- Tb4N2Se3 in C2/m: r²SCAN bulk over shear modulus 1.82, longitudinal sound speed 4.24 km/s, transverse sound speed 2.39 km/s, mean sound speed 2.66 km/s, Debye temperature 278 K, minimum lattice thermal conductivity 0.62 W/(m K)
- IrCaTeO₆ in P3̄1c: r²SCAN bulk over shear modulus 2.05, longitudinal sound speed 5.39 km/s, transverse sound speed 2.93 km/s, mean sound speed 3.26 km/s, Debye temperature 412 K, minimum lattice thermal conductivity 1.1 W/(m K)
- La2IrCuAs2O2 in P-4m2: r²SCAN (remark: metallic, and in good metals electrons carry most of the heat) bulk over shear modulus 2.55, longitudinal sound speed 4.21 km/s, transverse sound speed 2.13 km/s, mean sound speed 2.39 km/s, Debye temperature 270 K, minimum lattice thermal conductivity 0.68 W/(m K)
- SnCa₂Se₄ in Pnma: r2SCAN+rVV10 bulk over shear modulus 2.50, longitudinal sound speed 3.76 km/s, transverse sound speed 1.92 km/s, mean sound speed 2.15 km/s, Debye temperature 206 K, minimum lattice thermal conductivity 0.44 W/(m K)
- In₄AgSc₅ in P4/mmm: r²SCAN (remark: metallic, and in good metals electrons carry most of the heat) bulk over shear modulus 2.25, longitudinal sound speed 4.42 km/s, transverse sound speed 2.34 km/s, mean sound speed 2.61 km/s, Debye temperature 278 K, minimum lattice thermal conductivity 0.65 W/(m K)
- Sn₃La₁₀Te₃ in P6̄2m: r²SCAN (remark: metallic, and in good metals electrons carry most of the heat) bulk over shear modulus 1.87, longitudinal sound speed 3.68 km/s, transverse sound speed 2.06 km/s, mean sound speed 2.29 km/s, Debye temperature 212 K, minimum lattice thermal conductivity 0.42 W/(m K)
- CoRh2Pt9 in P4/mmm: r²SCAN (remark: metallic, and in good metals electrons carry most of the heat) bulk over shear modulus 2.94, longitudinal sound speed 4.44 km/s, transverse sound speed 2.15 km/s, mean sound speed 2.41 km/s, Debye temperature 293 K, minimum lattice thermal conductivity 0.81 W/(m K)
- BiAgCa in P6₃/mmc: r2SCAN+rVV10 (remark: metallic, and in good metals electrons carry most of the heat) bulk over shear modulus 2.09, longitudinal sound speed 3.20 km/s, transverse sound speed 1.73 km/s, mean sound speed 1.93 km/s, Debye temperature 192 K, minimum lattice thermal conductivity 0.41 W/(m K) [expt.: BiAgCa (P63mc): Debye temperature = 185 K (single crystal, calorimetric, low-temperature Cp/T fit with T^3 and T^5 terms)]
- Mn₂Ti₃Si₃ in Cmcm: r²SCAN (remark: metallic, and in good metals electrons carry most of the heat) bulk over shear modulus 1.52, longitudinal sound speed 6.98 km/s, transverse sound speed 4.13 km/s, mean sound speed 4.58 km/s, Debye temperature 560 K, minimum lattice thermal conductivity 1.4 W/(m K)
- NiFeTi₆ in I4/mmm: r²SCAN (remark: metallic, and in good metals electrons carry most of the heat) bulk over shear modulus 2.03, longitudinal sound speed 6.18 km/s, transverse sound speed 3.37 km/s, mean sound speed 3.76 km/s, Debye temperature 452 K, minimum lattice thermal conductivity 1.2 W/(m K)
- NbK₂O₂F₃ in Pnma: r²SCAN bulk over shear modulus 1.54, longitudinal sound speed 4.55 km/s, transverse sound speed 2.68 km/s, mean sound speed 2.97 km/s, Debye temperature 351 K, minimum lattice thermal conductivity 0.87 W/(m K)
- IrTi₄Zr in C2/m: r²SCAN (remark: metallic, and in good metals electrons carry most of the heat) bulk over shear modulus 2.05, longitudinal sound speed 5.41 km/s, transverse sound speed 2.94 km/s, mean sound speed 3.28 km/s, Debye temperature 378 K, minimum lattice thermal conductivity 0.94 W/(m K)